DFT (PBE) predicts that AgPt [Pmmm] (3 + 3 superlattice) has an average distance from Pt to its 12 nearest neighbors of 2.840 Å.

DFT (PBEsol) predicts that cubic barium zirconium oxide has a calculated E_gap of 3.17 eV. Measurements on it find a band gap of 4.74 eV (cubic perovskite, UV-visible transmittance).

HSE06@PBE gives ordered Al0.5Ga0.5As0.5P0.5 [Pmm2] (superlattice period 2 + 2) a calculated E_gap of 2.17 eV.

r²SCAN+rVV10 gives a 2D sheet of tantalum disulphide (TaS2) (two monolayers in the same orientation, sulfur above sulfur) a mean density of states in a window of roughly ±0.2 eV centred on EF of 0.505 states/eV per atom.

r²SCAN+rVV10 gives a sheet of InTe an ionization energy of 5.73 eV.

DFT (PBEsol) gives M'-YTaO4 [P2/c] a harmonic mean of the directional hole effective masses of 1.855 mₑ.

RPBE gives Ba2AgAuBi2 [P-6m2] (superlattice period 1 + 1) a mean density of states in a window of roughly ±0.4 eV centred on EF of 0.084 states/eV per atom, a VRH shear modulus G of 20.46 GPa, a VRH Young's modulus of 51.14 GPa, a maximum zone-centre phonon frequency ω_max of the modelled cell of 121.3 cm-1, an isotropic Poisson ratio (VRH) of 0.250 and a longitudinal wave velocity of the polycrystalline aggregate of 2.805 km/s.

DFT (PBE) predicts that ordered NiGe0.5Si0.5 [P21] has a volume per atom of 12.4 A^3/atom.

DFT (PBE) gives PbFCl-type BaFBr a ρ of 5.006 g/cc, a mean nearest-neighbour distance of 2.941 Å, a lattice parameter a of 4.541 Å, a cell parameter along the c axis of 7.601 Å and an average distance from Br to its 18 nearest neighbors of 3.846 Å. As measured, BaFBr (P4/nmm) has a density of 4.96 g/cm³ (tetragonal) and a = 4.508 Å.

GFN1-xTB (tight binding) gives ordered W0.5Mo0.5SeS [P-6m2] (superlattice period 4 + 4) a harmonic mean of the directional hole effective masses of 0.754 mₑ, a VRH shear modulus G of 31.36 GPa, a VRH Young's modulus of 78.96 GPa, an elastic constant C11 of 165.7 GPa, an elastic constant C12 of 31.72 GPa and an elastic constant C13 of 12.18 GPa.

DFT (LDA) predicts that PdBrCl [R3m] (superlattice period 1 + 1) has a formation energy from the elements of -0.46 eV atom⁻¹.

rev-vdW-DF2 predicts that a 2D sheet of molybdenum(IV) selenide (MoSe2) (bilayer, 180° twist, Se above a hollow site) has a lattice parameter a of 3.303 Å, a mean nearest-neighbour distance of 2.539 Å, a vertical height h between the lowest and highest atoms of 9.947 Å and a centre-to-centre interlayer spacing of 6.596 Å.

PBE+D3(BJ) gives BeBrCl [Pban] (superlattice period 2 + 2) a ρ of 2.803 g/cc, a mean nearest-neighbour distance of 2.094 Å, a lattice parameter a of 5.402 Å, a b of 10.21 Å, a cell parameter along the c axis of 10.69 Å and an average distance from Br to its 2 nearest neighbors of 2.188 Å.

rev-vdW-DF2 predicts that a 2D sheet of stannic selenide (SnSe2) (two monolayers in the same orientation, selenium above selenium) has a calculated Eg (direct) of 0.968 eV.

DFT (PBE) gives AlAg [P4/nmm] (remark: doubtful: it includes the strain energy of another functional's geometry) a formation energy from the elements of -0.06 eV atom⁻¹.

DFT (PBE) predicts that A7 elemental antimony (remark: doubtful: the k-mesh, or the interpolation on it, may be too coarse) has a mean density of states in a window of roughly ±0.4 eV centred on EF of 0.170 states/eV per atom.

optB88-vdW gives BaAuBi [P63/mmc] a volume per atom of 33.1 A^3/atom. Experiment gives it a volume of 31.84 Å³/atom (diffraction).

PBE+D3(BJ) gives K2TlInO2Se2 [Pmm2] (superlattice period 1 + 1) a formation energy from the elements of -0.91 eV atom⁻¹.

PET-OMat-S (machine-learned potential) predicts that MnFeCo2Pt2Ni2 [P4mm] (superlattice period 1 + 1) has a VRH shear modulus G of 86.50 GPa, a VRH Young's modulus of 223.2 GPa, a maximum zone-centre phonon frequency ω_max of the modelled cell of 258.2 cm-1, an isotropic Poisson ratio (VRH) of 0.290, a longitudinal wave velocity of the polycrystalline aggregate of 4.889 km/s and a polycrystalline transverse sound velocity of 2.659 km/s.

DFT (PBE) gives ordered SnPbSeTe0.5S0.5 [P4/mmm] (superlattice period 1 + 1) a volume per atom of 29.7 A^3/atom.

PBE+D3(BJ) gives AlVSe2S2 [P2/m] (superlattice period 2 + 2) a mean density of states in a window of roughly ±0.4 eV centred on EF of 0.462 states/eV per atom, a degree of spin polarisation around EF of 25.52 % and a maximum atom-resolved spin moment of 0.417 Bohr magnetons.

PBE+D3(BJ) predicts that a sheet of HfSTe (two layers, turned 180°, S over Te) has a calculated E_gap of 0.00 eV.

PBE+D3(BJ) predicts that PbSiSnGe [Pm] (superlattice period 1 + 1) (remark: doubtful: it includes the strain energy of another functional's geometry) has a formation energy from the elements of 0.26 eV atom⁻¹.

rVV10 gives Sn2Ge2Se2TeS [Pm] (1 + 1 superlattice) a formation energy from the elements of -0.35 eV atom⁻¹.

PET-OMat-S (machine-learned potential) predicts that PdPtGeSi [Pmn21] (superlattice period 2 + 2) has a VRH shear modulus G of 50.45 GPa and a VRH Young's modulus of 135.3 GPa.

PBE+D3(BJ) predicts that a 2D sheet of WSSe (parallel-stacked bilayer with S in the hollow position) has a calculated E_gap of 0.97 eV.

DFT (PBE) gives gadolinium scandium oxide (GdScO3) [P-3m1] (superlattice period 4 + 4) a volume per atom of 12.8 A^3/atom. When GdScO3 (Pnma) is measured, the volume is 12.47 Å³/atom (diffraction).

DFT (PBEsol) gives 4H-zinc monoselenide an effective mass of electrons of 0.09 mₑ. Experiment gives ZnSe (F-43m) an electron mass of 0.13 m_e.

rigid-ion Morse (force field) predicts that tausonite (strontium titanium trioxide) has a volume per atom of 12.1 A^3/atom. When SrTiO3 (Pm-3m) is measured, the volume is 11.85 Å³/atom (diffraction).

DFT (PBEsol) predicts that Li2TaNbO6 [R3] (2 + 2 superlattice) (remark: doubtful) has an effective mass of electrons of 1.23 mₑ.

DFT (LDA) predicts that Ti2Pt2GeSi [P-4m2] has a formation energy from the elements of -0.93 eV atom⁻¹.

DFT (PBE) gives a 2D sheet of titanium(IV) selenide (TiSe2) a conduction band minimum below the vacuum level of 5.56 eV.